compound & symmetry & system & theory & remark & result & experiment \\
\hline
Ga2AlBAs4 & Pm & - & PBE & - & ΔH$_{f}$ -0.17 eV/atom & - \\
In$_{4}$Se$_{3}$S & P3m1 & +1.5% equibiaxial strain in (0001) & PBE+D3(BJ) & doubtful: the gap is so narrow that the bands may be inverted & electron band mass 0.06 m₀ & - \\
TiSi2O6 & C222 & +1.5% shear strain between [001] and [100] & PBE & - & theoretical direct gap E$_{g}$,dir 4.156 eV & - \\
CuIn$_{2}$Sn$_{2}$ intermetallic & C2/c & uniaxial ε_[010] = -4.5%, ε$_{⊥}$ = 0 & PBE & doubtful: the k-mesh, or the interpolation on it, may be too coarse & density of states within about 0.2 eV of the Fermi energy 0.424 states/eV per atom & - \\
Mn$_{3}$Sn intermetallic & P6$_{3}$/mmc & spins antiparallel between neighbouring (0001) planes & RPBE & - & net magnetic moment μ 0.00 Bohr magnetons per atom & - \\
CuAu-ordered AlGaAs$_{2}$ & P$\bar{4}$m2 & - & PBE & - & ρ 4.327 g/cc; mean nearest-neighbour (NN) spacing 2.483 Å & - \\
stannite SnCdCu$_{2}$Se$_{4}$ & - & - & PBE & - & ρ 5.510 g/cc; mean nearest-neighbour (NN) spacing 2.499 Å; lattice constant a 5.916 Å; length of lattice vector c 11.61 Å; average distance from the Cd site to its 4 nearest neighbors 2.686 Å & density 5.76 g/cm³ (tetragonal, experimental), a = 5.829, c = 11.404 Å (stannite, ceramic, 300 K, powder XRD) \\
Mg$_{3}$ZnSe$_{4}$ (magnesium zinc selenide) & P4/mmm & - & PBE+D3 & - & mean atomic volume 19.9 A^3/atom & - \\
HfWMo2N4 & #10 & under 8 GPa & revPBE & - & density of states within about 0.2 eV of the Fermi energy 0.445 states/eV per atom & - \\
PtS2 & P-3m1 & -1% biaxial strain in the (0001) plane & LDA & - & mean atomic volume 16.4 A^3/atom & unstrained PtS2 (P-3m1): volume 18.26 Å³/atom (diffraction) \\
HfMo2Nb2N5 & I4mm & - & SevenNet-l3i5 (machine-learned potential) & - & lowest ω$_{opt}$(Γ) (< 0 if imaginary) -184.7 cm^-1 & - \\
MgCdZnO3 & P3m1 & -1% biaxial strain in the (11-20) plane & r²SCAN & - & mean atomic volume 10.6 A^3/atom & - \\
TaNbP2 & Pc & Pc order with 38% unlike pairs & PET-OMAD-S (machine-learned potential) & - & G$_{Hill}$ 100.2 GPa; Young's modulus (Voigt–Reuss–Hill average) 255.5 GPa; maximum zone-centre phonon frequency ω$_{max}$ of the modelled cell 398.2 cm^-1; relative energy vs. C2 ordering 0.247 meV atom⁻¹; Poisson's ratio ν$_{H}$ in the Hill approximation 0.275; longitudinal sound velocity v$_{l}$ (polycrystalline) 5.990 km s⁻¹ & - \\
Al$_{2}$Zr$_{4}$CO & P$\bar{3}$m1 & - & MACE-MPA-0 (machine-learned potential) & - & G$_{Hill}$ 65.69 GPa; Young's modulus (Voigt–Reuss–Hill average) 168.0 GPa; elastic tensor component C$_{11}$ 212.3 GPa; elastic tensor component C$_{12}$ 87.55 GPa; elastic tensor component C$_{13}$ 90.07 GPa; elastic tensor component C$_{33}$ 181.2 GPa & - \\
W2SSe3 & P3m1 & -0.5% uniaxial strain along [1-100] & GW (G₀W₀@PBE) & - & theoretical E$_{g}$ 1.25 eV & - \\
SrBaF$_{2}$Cl$_{2}$ & R$\bar{3}$m & - & PBE & - & electron band mass 1.09 m₀ & - \\
Cu6SnGe & Pmm2 & - & LDA & - & density of states within about 0.2 eV of the Fermi energy 0.267 states/eV per atom & - \\
CrMoN$_{2}$ (chromium molybdenum nitride) & P$\bar{3}$m1 & -2.25% equibiaxial strain in (11$\bar{2}$0) & MACE-MPA-0 (machine-learned potential) & - & energy relative to the unstrained structure 21.44 meV atom⁻¹; average in-plane stress (tensile positive) -16.40 GPa & - \\
MgPbBr$_{2}$I$_{2}$ & Pmm2 & - & MACE-MPA-0+D3(BJ) (machine-learned potential) & doubtful: it relaxed to a cell whose proportions differ from the given one's by over 8% & mean atomic volume 38.9 A^3/atom & - \\
PtNi$_{3}$Ge$_{4}$ (platinum nickel germanide) & P4/mmm & under an applied pressure of 15 GPa & PW91 & - & theoretical E$_{g}$ 0.00 eV & - \\
B32 AlLi & - & +2% equibiaxial strain in (111) & PBEsol & - & mean atomic volume 16.3 A^3/atom & - \\
InBiSe$_{2}$Te & R3m & - & PBEsol+D3 & - & theoretical E$_{g}$ 0.31 eV & - \\
Cs4TiGeCl12 & R-3m & - & r²SCAN+D3(BJ) & doubtful & electron band mass 3.61 m₀ & - \\
InBAsBi & R3m & - & PBE+D3(BJ) & - & density of states within about 0.2 eV of the Fermi energy 0.060 states/eV per atom & - \\